formula  symmetry  system  functional  remark  calculated electronic band gap [eV]  expt.
stannous sulfide  -  2D sheet  HSE06  -  2.1  -
Zr2Co2BiSb  P-4m2, #115  -  HSE06  -  1.4  -
Hf2ZrNbO8  C222, #21  -  WC  -  0.0  -
A-type lutetium sesquioxide  P-3m1, #164  (0001)-oriented surface, 11.4 Å film  PBEsol  -  3.5  bulk Lu2O3 (Ia-3): band gap = 5.5 eV (optical edge)
boron nitride  P-6m2, #187  -  HSE06@PBE  -  5.6  optical gap = 6.04 eV (deep-UV cryogenic micro-photoluminescence of the exciton)
CaPd2As2  -  (100)-oriented film, about 9 Å thick (on the ordered crystal's own axes), with Ge for the outermost As  PBEsol  -  0.0  -
ZrTiO4  Pc  (010) surface, 5.0 Å film  LDA  -  3.2  bulk ZrTiO4 (alloy, Pbcn): band gap = 3.65 eV (diffuse reflectance at room temperature)
hafnium titanate  C2, #5  (100)-oriented surface, 7.3 Å film  HSE06  -  4.8  HfTiO4 (orthorhombic, Pbcn): optical gap = 3.42 eV (nanostructure, nanocrystalline sputtered film, allowed indirect transition, optical transmission)
B2NP  R3m  (11-20) surface, 7.2 Å film  HSE06  -  1.0  -
zinc-blende AlAs  F-43m  -  HSE06  -  2.1  band gap = 2.1 eV (zinc blende, photoresponse of surface barrier contact)
InAlAsSb  R3m, #160  (11-20)-oriented surface, 3.9 Å film  LDA  -  1.0  -
Mg2Zn3CdO6  Cm, #8  -  HSE06@PBE  -  2.9  -
GeSb2Se2Te2  Cm  -  HSE06  doubtful: the gap is so narrow that the bands may be crossed or inverted  0.1  -
WMo2Si6  -  (001)-oriented film, about 10 Å thick ({100} on the underlying tetragonal axes), with Ta for the outermost Mo  PBEsol  -  0.0  -
β-trigermanium tetranitride  -  (0001)-oriented surface, 4.7 Å film  HSE06  -  1.3  -
Mg3ZnS4  R-3m, #166  (11-20)-oriented surface, 7.3 Å film  PBEsol  -  1.7  -
PdAuSn8  C222, #21  (010)-oriented surface, 5.8 Å film  revPBE  -  0.0  -
Cu2TlS2  I4/mmm, #139  (101)-oriented surface, 7.1 Å film  PBEsol  -  0.0  -
Ga3PAs2  P6_3mc, #186  (10-10)-oriented surface, 3.4 Å film  HSE06@PBE  -  2.6  -
carbon  Fmmm, #69  2D sheet, 2 layers  PBE0  -  0.0  C (graphene, P6/mmm): band gap = 0.26 eV (film, epitaxial monolayer on SiC, substrate-induced gap)
Ti4CS  F222, #22  -  LDA  -  0.0  -
rhombohedral scandium(III) fluoride  R-3c, #167  -  HSEsol  -  8.8  -
SnSSe  P6_3mc, #186  2D sheet, 1 layer  PBE+D3(BJ)  -  0.9  SnSSe (alloy, P-3m1): band gap = 1.59 eV (nanostructure, diffuse reflectance)
HgZnSSe  R3m  -  HSE06@PBE  -  1.2  -
HfGeZr2O8  P-42m, #111  -  vdW-DF-C09  -  3.7  -
SrMg2N2  P-3m1, #164  (11-20)-oriented surface, 7.3 Å film  PBE  -  0.6  -
wurtzite GaN  P63mc  (11-20) surface, 4.8 Å film  PBE0@PBE  -  3.3  bulk GaN (2H, P63mc): band gap = 3.39 eV (direct)
Ru2Rh  Cmcm, #63  -  r²SCAN  -  0.0  -
zirconium(IV) oxide  Pca2_1, #29  (100)-oriented surface, 10.6 Å film  HSE06@PBE  -  5.6  ZrO2 (phase not stated): band gap = 5.8 eV (gate oxide)
Cs3BrI2  Cmmm  (100) surface, 12.6 Å film  PW91  -  3.3  -
Ga2AlAs3  P3m1, #156  (11-20)-oriented surface, 8.0 Å film  HSE06  -  1.7  -
alpha-trilithium nitride  -  -  HSE06@PBE  -  2.1  band gap = 2.2 eV (300 K)